Computed values

When Mn6CN2 in P-31m (at 10 GPa) is calculated with rev-vdW-DF2+SOC, the D(E) averaged from about 0.2 eV below to about 0.2 eV above E_F is 0.989 states/eV per atom, the maximum local spin moment is 1.614 μB and the highest atom-resolved orbital moment m_L in absolute value is 0.008 μB. When Ta2InSe2S2 in #8 is calculated with GGA-PBEsol, the volume is 22.4 Å3/atom. When V2Cu3Ni3 in #47 (+3.6% uniaxial deformation along [010]) is calculated with GGA-PBEsol, the volume is 11.6 Å3/atom. We ran HSE on BaGe7P12 in #148 ((0001) in-plane biaxial strain of -1%) and found that its calculated min. direct gap is 1.792 eV. We ran GGA-PBEsol on Ge3Sn4 in R3c and found that its D(E) averaged from about 0.4 eV below to about 0.4 eV above E_F is 0.441 states/eV per atom and its total energy with respect to the P-3m1 structure is 21.79 meV/atom. When NbCo4Ge3 in #139 is calculated with r²SCAN (remark: doubtful: it relaxed to a cell whose proportions differ from the given one's by over 8%), the net magnetization is 0.60 μ_B/atom. When BaAg2ZnPb in #44 is calculated with GGA-PBEsol, the volume is 24.8 Å3/atom. We ran r2SCAN-L on IrNi5 in #12 and found that its D(E) averaged from about 0.2 eV below to about 0.2 eV above E_F is 1.400 states/eV per atom, its spin polarization ratio near the Fermi energy is -50.91 % and its maximum local spin moment is 0.733 μB. We ran PBEsol+DMFT on D03 Fe3Al ((111) in-plane biaxial strain of +2%) and found that its largest paramagnetic-state d-shell local moment at long times is 2.246 μB and its maximum equal-time d-shell moment is 2.562 μB. When Y2Ag2Ga3 in #12 is calculated with DFT-LDA, the calculated bandgap energy is 0.00 eV. When Ca2TiO4 in #91 (+1.5% uniaxial deformation along [001]) is calculated with PET-OMAD-S (machine-learned potential), the volume is 13.3 Å3/atom. As measured, CrCl3 (P3212) has a volume of 22.60 Å³/atom (diffraction). When rhombohedral CrCl3 in R-3 is calculated with DFT-LDA, the volume is 20.0 Å3/atom. We ran HSE on Cr4Ge2CN in #164 (spins antiparallel between neighbouring (11-20) planes) and found that its maximum local spin moment is 3.066 μB. When ZrIrCo4 in #216 (+1% uniaxial deformation along [001]) is calculated with BLYP, the D(E) averaged from about 0.2 eV below to about 0.2 eV above E_F is 1.265 states/eV per atom, the spin polarization ratio near the Fermi energy is -64.93 % and the maximum local spin moment is 1.427 μB. When Mg3Zn3S5Se in #1 is calculated with SevenNet-l3i5 (machine-learned potential), the volume is 22.3 Å3/atom. When PdAu3Ga6 in #156 (at 12 GPa) is calculated with r²SCAN, the dilatation ΔV/V is -8.975 %. When AuCuFe2O4 in #187 ((0001) in-plane biaxial strain of +2.4%) is calculated with HSE, the net magnetization is 1.25 μ_B/atom. When In2GaAlSe4 in #82 is calculated with r²SCAN, the reciprocal of the direction-averaged inverse hole effective mass is 0.513 m0. When PtS2O8 in #12 is calculated with rev-vdW-DF2, the volume is 13.2 Å3/atom. When LiScSn2O6 in #146 is calculated with N12-SX (remark: doubtful), the reciprocal of the direction-averaged inverse hole effective mass is 4.449 m0. When LaY2B6 in R-3m (+2% biaxial strain in the (0001) plane) is calculated with GGA-PBEsol, the D(E) averaged from about 0.2 eV below to about 0.2 eV above E_F is 0.425 states/eV per atom and the average in-plane normal stress (+ tensile, − compressive) is 4.150 GPa. We ran DFT-LDA on Rb2MnCl4 in I4/mmm and found that its net magnetization is 0.71 μ_B/atom. When Cu3Au-type TiPt3 (+0.5% uniaxial deformation along [001]) is calculated with TPSS (remark: doubtful), the D(E) averaged from about 0.2 eV below to about 0.2 eV above E_F is 0.475 states/eV per atom. We ran HISS on Ti4RuNiAl6 in #44 and found that its volume is 14.7 Å3/atom.